compound, symmetry, case, measured, functional, static dielectric constant κ
tetragonal LiNa2CuO2, I4/mmm, -, -, PBEsol, 8.5
Ruddlesden-Popper Sr2TiO4, I4/mmm, +3% shear strain between [100] and [001], "unstrained Sr2TiO4 (I4/mmm): static permittivity = 42 (polycrystal, microwave dielectric measurement)", PBEsol, 63.4
trigonal GaPbIO6, P312, (0001)-plane biaxial strain: +1%, -, r2SCAN, 17.2
CsPdCl3, C2/m, -, -, PBEsol, 6.0
Mg2SiO4, P-3m1, -, "Mg2SiO4 (forsterite, Pnma): static permittivity = 6.2 (at 1 MHz)", r2SCAN, 7.5
trigonal Rb6OTe2, P-3m1, -, -, r2SCAN+D3(BJ)-ATM, 8.3
monoclinic Sr2SiF8, C2/m, -, -, r2SCAN+D3(BJ), 5.8
triclinic Ba2Ga2TaNbO10, P-1, -, -, PBEsol, 29.2